DFT results

- Mg2Zn3SSe4 (space group R3m): OFR2 mean atomic volume 22.9 Å3/atom
- SrLaAg2Ge2 (space group P-3m1): MS-PBEl mean atomic volume 25.2 Å3/atom
- BaIr (space group R-3m): AM05 (remark: doubtful) mean atomic volume 36.8 Å3/atom
- Mg5S4Te (space group I-4m2), +1% biaxial strain in the (001) plane: r²SCAN+D3(BJ)-ATM mean atomic volume 24.4 Å3/atom
- CoGeN2 (space group P63/mmc): DFT-LDA mean atomic volume 9.9 Å3/atom
- cubic diamond (C): r²SCAN+D4 mean atomic volume 5.6 Å3/atom [measured: volume 5.67 Å³/atom (323 K, diffraction)]
- La2SeO5 (space group Aem2), at 4 GPa: r²SCAN mean atomic volume 15.9 Å3/atom
- 1T-HfS2, at 4 GPa: r²SCAN+rVV10 mean atomic volume 20.4 Å3/atom